Calculated properties

Within r2SCAN, tetragonal Li5AgTa2Te8 [I-4m2, no. 119] is found to have an atomic volume of 35.8 Å^3/atom.

Within r2SCAN+rVV10, orthorhombic K4BaU3O12 [Fmm2, no. 42] is found to have a total magnetic moment per atom of 0.00 μB/atom.

Within r2SCAN, HfTiMoO7 [Cmcm] is found to have an atomic volume of 12.7 Å^3/atom.

Within HSE06, monoclinic ordered Zr0.5Ti0.5O2 [P2/c, no. 13] is found to have a theoretical lowest direct bandgap of 5.15 eV, a theoretical Eg (with SOC) of 4.79 eV, a theoretical density of 5.35 g cm⁻³ and a formation energy ΔEcp relative to the most competing phases of 20 meV atom⁻¹. Measurements on Zr0.5Ti0.5O2 (alloy, Pbcn) find a band gap of 3.65 eV (diffuse reflectance at room temperature). Measurements on Zr0.5Ti0.5O2 (orthorhombic, Pbcn) find a density of 5.15 g/cm³ (theoretical density from unit cell).

Within HSE06, TlGaO2 [C2] is found to have a theoretical bandgap energy of 3.10 eV.

Within Ziman's formula (on r2SCAN's electron-phonon coupling, with PBEsol's spin-orbit correction), rhombohedral Pt2Te3 [R-3m, no. 166] (spin-orbit: if heavy) is found to have a relative increase in electron-phonon resistivity with temperature at 300 K in r²SCAN (spin-orbit correction included, if any) of 0.348 % per K.

Within r2SCAN+U, FeV2O6 [C2/c] is found to have a total magnetic moment per atom of 0.00 μB/atom.

Within r2SCAN, hexagonal Pd3Cu3Sn2 [P-6m2, no. 187] is found to have a theoretical density of 10.23 g cm⁻³, a formation energy ΔEcp relative to the most competing phases of 81 meV atom⁻¹, an atomization energy per atom of 4.06 eV/atom and a DOS(EF) of 0.35 per eV per atom.